Calculated properties

Ti4C3N [Pm-3m] by DFT-PBEsol → DOS within ~0.2 eV of E_F 0.222 states/eV per atom, G_Hill 206.8 GPa, Young's modulus (Voigt–Reuss–Hill average) 496.5 GPa, stiffness matrix element C11 582.9 GPa, stiffness matrix element C12 122.8 GPa, stiffness matrix element C44 192.6 GPa
L10 NiFe [P4/mmm] by DFT (LDA) → DOS within ~0.2 eV of E_F 0.670 states/eV per atom, average v_F 4.410 10⁵ m/s, spin polarization ratio near the Fermi energy -29.10 %, largest atomic spin magnetic moment 2.500 μ_B; vs experiment: Fe0.5Ni0.5 (alloy, Fm-3m): ordered moment = 2.54 μB (single crystal, for Fe, 300 K, disordered, neutron scattering)
Pd2GeSi [Pmn2_1], (100) in-plane biaxial strain of -1% by vdW-DF-cx → DOS within ~0.2 eV of E_F 0.234 states/eV per atom
TaVS5 [I4mm], at 4.5 GPa by rev-vdW-DF2 → DOS within ~0.2 eV of E_F 0.526 states/eV per atom
CuNiRh2 [Cm], uniaxial strain ε = -1.5% along [100] by optB88-vdW → DOS within ~0.2 eV of E_F 1.373 states/eV per atom, average v_F 2.107 10⁵ m/s
CuNiCoMo [I-4m2], applied [110]–[001] shear of +2.25% by DFT-PBE → DOS within ~0.2 eV of E_F 0.819 states/eV per atom, average v_F 2.733 10⁵ m/s, strain energy E_s 1.940 meV/atom, τ 2.277 GPa
TiZr2N3 [P-3m1], -1.5% equibiaxial strain in (0001), other strain components zero by DFT-PBEsol → DOS within ~0.2 eV of E_F 0.329 states/eV per atom, strain energy E_s 10.09 meV/atom, direction-averaged in-plane stress σ_ip (positive for tension) -9.898 GPa
CuSiP2 [I-42d], +2.4% equibiaxial strain in (001), other strain components zero by DFT (LDA) → DOS within ~0.2 eV of E_F 0.573 states/eV per atom
Co9Fe [Amm2] by DFT (LDA) → DOS within ~0.2 eV of E_F 1.053 states/eV per atom, spin polarization ratio near the Fermi energy -50.16 %, largest atomic spin magnetic moment 2.296 μ_B
β-brass (ZnCu) [Pm-3m] by DFT-PBE → DOS within ~0.2 eV of E_F 0.253 states/eV per atom, average v_F 12.72 10⁵ m/s
Ru4LaCe [F-43m], at a pressure of 8 GPa by DFT-PBEsol (remark: doubtful) → DOS within ~0.2 eV of E_F 0.913 states/eV per atom
Ru2CaSrO6 [I-42m], uniaxial ε_[110] = +3%, ε_⊥ = 0 by DFT-PBEsol → DOS within ~0.2 eV of E_F 0.671 states/eV per atom, spin polarization ratio near the Fermi energy -19.83 %, largest atomic spin magnetic moment 0.782 μ_B, strain energy E_s 9.568 meV/atom, uniaxial stress σ (positive in tension) 8.141 GPa
TaTiRu2Co2 [Imm2], -3% biaxial strain in the (010) plane by DFT (LDA) → DOS within ~0.2 eV of E_F 1.214 states/eV per atom
NiPt3GeSi3 [Pm], at a pressure of 7.5 GPa by r2SCAN+SOC → DOS within ~0.2 eV of E_F 0.250 states/eV per atom
WTaC [P3m1], at the lattice parameters of TaNbC by RPBE → DOS within ~0.2 eV of E_F 0.374 states/eV per atom, average v_F 6.186 10⁵ m/s
NbTaP2 [R-3m] by DFT-PBEsol → DOS within ~0.2 eV of E_F 0.719 states/eV per atom
Pd3Pt2NiSi3 [Pm] by DFT-r2SCAN → DOS within ~0.2 eV of E_F 0.206 states/eV per atom
Cu3Co5 [Fmm2] by DFT-PBEsol → DOS within ~0.2 eV of E_F 0.974 states/eV per atom, spin polarization ratio near the Fermi energy -67.42 %, largest atomic spin magnetic moment 1.608 μ_B
hexagonal WC [P-6m2] by DFT (LDA) → DOS within ~0.2 eV of E_F 0.148 states/eV per atom, G_Hill 301.5 GPa, Young's modulus (Voigt–Reuss–Hill average) 730.8 GPa, stiffness matrix element C11 754.3 GPa, stiffness matrix element C12 253.3 GPa, stiffness matrix element C13 199.1 GPa; vs experiment: shear modulus = 262 GPa (298 K), Young's modulus = 637 GPa (nanoindentation), C11 = 720 GPa (single crystal), C12 = 254 GPa (single crystal), C13 = 267 GPa (single crystal)
Pb2CGe [Cm] by DFT-PBEsol → DOS within ~0.2 eV of E_F 0.162 states/eV per atom
Cd2CuMn [P4/mmm] by DFT (LDA) → DOS within ~0.2 eV of E_F 0.573 states/eV per atom, spin polarization ratio near the Fermi energy -48.51 %, largest atomic spin magnetic moment 4.011 μ_B
Al3Mg [Cmmm], +3% equibiaxial strain in (001), other strain components zero by DFT-PBE → DOS within ~0.2 eV of E_F 0.428 states/eV per atom, direction-averaged in-plane stress σ_ip (positive for tension) 3.788 GPa
Nb2CSi [Pmmn] by DFT-r2SCAN → DOS within ~0.2 eV of E_F 0.508 states/eV per atom
Sn3SiGe4 [P3m1], +3% uniaxial strain along [0001] by DFT-PBE → DOS within ~0.2 eV of E_F 0.206 states/eV per atom, strain energy E_s 6.786 meV/atom, uniaxial stress σ (positive in tension) 2.720 GPa